Calculated properties

When CuAl(SO4)2 [C2/m] is calculated with r2SCANh, the calculated band gap is 4.32 eV.

We ran HSE on Mg2GeS4 [Pnma] and found that its calculated band gap is 3.47 eV.

When Li2In2GeSe6 [Cc] is calculated with G0W0 with spin-orbit coupling, the calculated band gap is 2.64 eV. In experiments on it, the band gap is 2.3 eV (powder).

We ran HSE on orthorhombic LuAP and found that its calculated band gap is 7.78 eV.